{"compound": "Ti3Te4", "space_group": "C2/m", "method": "DFT (PBEsol)", "volume [Å³/atom]": 23.0}
{"compound": "rhombohedral Cd₅Hg₂Te₇", "space_group": "R3m", "method": "PET-MAD-S 1.6 (machine-learned potential)", "volume [Å³/atom]": 35.3}
{"compound": "tetragonal WNi₇", "space_group": "I4/mmm", "method": "MACE-MPA-0 (machine-learned potential)", "volume [Å³/atom]": 11.5}
{"compound": "tetragonal Sc₂ZrTiCo₄", "space_group": "P4/mmm", "system": "+1.2% biaxial strain parallel to (100)", "method": "DFT (PBEsol)", "volume [Å³/atom]": 14.6}
{"compound": "tetragonal Co₉ZnGa₂", "space_group": "P4/mmm", "method": "DFT (PBEsol)", "volume [Å³/atom]": 11.0}
{"compound": "rhombohedral Rb₃TaSeTe₃", "space_group": "R3m", "method": "DFT-LDA", "volume [Å³/atom]": 37.3}
{"compound": "HfTi2W2N5", "space_group": "R3m", "method": "DFT (PBEsol)", "volume [Å³/atom]": 10.0}
{"compound": "orthorhombic NbMo₂Pt₂Al₄", "space_group": "C222", "system": "at 4 GPa", "method": "r2SCAN meta-GGA", "volume [Å³/atom]": 15.2}
{"compound": "triclinic C₆H₁₀Cl₄N₄Pt", "space_group": "P1̄", "system": "at 2 GPa", "method": "r²SCAN+rVV10", "volume [Å³/atom]": 11.0, "lab value": "C6H10Cl4N4Pt (P-1) at ambient pressure: volume = 12.15 Å³/atom (293 K, diffraction)"}
{"compound": "rhodium metal", "method": "r2SCAN meta-GGA", "volume [Å³/atom]": 13.8, "lab value": "volume = 13.75 Å³/atom (diffraction)"}
{"compound": "tetragonal TaZnIn₂", "space_group": "P4/mmm", "method": "MACE-MPA-0 (machine-learned potential)", "volume [Å³/atom]": 18.9}
{"compound": "cubic calcium hexaboride", "space_group": "Pm3̄m", "method": "DFT-LDA", "volume [Å³/atom]": 9.8, "lab value": "volume = 10.17 Å³/atom (diffraction)"}